Task: estimate the AM05 result for NaSr<sub>2</sub>SbO [P4/mmm].
Answer: calculated band gap 0.38 eV

Q: What does PET-OMat-S (machine-learned potential) give for Mg<sub>2</sub>BeCd<sub>3</sub>Te<sub>6</sub> [P3m1]?
A: The formation energy is -0.53 eV per atom.

Task: estimate the HSE result for CdScSe<sub>2</sub> [R-3m].
Answer: bulk modulus 46 GPa

Task: estimate the r²SCAN result for CoSc3N [Pm-3m].
Answer: density 4.146 g/cm³, mean distance to the nearest neighbour 2.364 Å, lattice constant a 4.366 Å and mean distance from the Co site to its 12 nearest neighbours 3.087 Å

Q: What does GGA-PBEsol give for Rb<sub>2</sub>VBr<sub>4</sub>I<sub>2</sub> [C2/m]?
A: The magnetic moment is 0.11 μB per atom.

Q: What does HSE give for CdHg<sub>2</sub>Zn<sub>2</sub>S<sub>5</sub> [R3m]?
A: The calculated smallest direct gap is 1.276 eV.

Task: estimate the WC result for IrCu<sub>3</sub> [Pmmm].
Answer: density of states within about 0.2 eV of the Fermi level 0.699 states/eV per atom and mean Fermi velocity 4.516 10⁵ m/s

Task: estimate the PET-MAD-S 1.6 (machine-learned potential) result for W<sub>2</sub>SO<sub>5</sub> [P4mm].
Answer: shear modulus (Hill average) 31.42 GPa, Young's modulus (Hill average) 78.45 GPa, highest zone-centre vibration of the computed cell 1054 cm⁻¹ and Poisson's ratio (Hill average) 0.248

Q: What does GGA-PBEsol give for TaMo<sub>2</sub>SiC<sub>4</sub> [P3m1] (remark: without LO-TO splitting)?
A: The highest zone-center phonon is 733 cm⁻¹.

Task: estimate the AM05 result for HInO<sub>2</sub> [R3m].
Answer: volume 11.0 Å³ per atom
When HInO2 (Pmn21) is measured, the volume is 9.80 Å³/atom (diffraction).

Task: estimate the SG4 result for CoSi [Pnma] ((001) biaxial strain, ε = -2.4%).
Answer: volume 10.9 Å³ per atom

Task: estimate the PET-OMAD-S (machine-learned potential) result for Ca3SnSe4 [Cmmm] (remark: without LO-TO splitting).
Answer: highest zone-center phonon 230 cm⁻¹